BaCdSe2 (Pnma) by r²SCAN+rVV10 -> volume 29.6 Å³ per atom
MgCd2Te3 (Cc) by r²SCAN+rVV10 -> volume 34.2 Å³ per atom
YFe5B2 (P4/mmm) by r²SCAN -> volume 12.6 Å³ per atom
MgHgCd2S4 (I-42m) by r²SCAN+rVV10 -> volume 24.5 Å³ per atom
Ho4SeS2 (R-3m) by r²SCAN -> volume 23.4 Å³ per atom
VCo (Fd-3m) by r²SCAN -> volume 11.8 Å³ per atom
MnNi3Ga (C2/c) by r²SCAN -> volume 11.6 Å³ per atom
CuPt-ordered GaAlAs2 by r²SCANh -> volume 22.7 Å³ per atom
La3BiO (Pm-3m) by r²SCAN+rVV10 -> volume 25.7 Å³ per atom
In3Te2S2 (C2/m) by r²SCAN -> volume 26.8 Å³ per atom
double perovskite barium lutetium tantalate by r²SCAN+U -> volume 14.7 Å³ per atom
YHf5N6 (C2/m) by r²SCAN -> volume 12.0 Å³ per atom
Sc3As2 (Pnma) by r²SCAN -> volume 20.6 Å³ per atom; vs experimental value: volume 20.49 Å³/atom (diffraction)
Zr2TaGe2 (P4/mbm) by r²SCAN -> volume 18.4 Å³ per atom
Sr2CuO2Cl (R-3m) by HSEsol -> volume 20.6 Å³ per atom; vs experimental value: Sr2CuO2Cl (P3121): volume 21.34 Å³/atom (diffraction)
TiFeNi6 (Fm-3m) by r²SCAN -> volume 11.2 Å³ per atom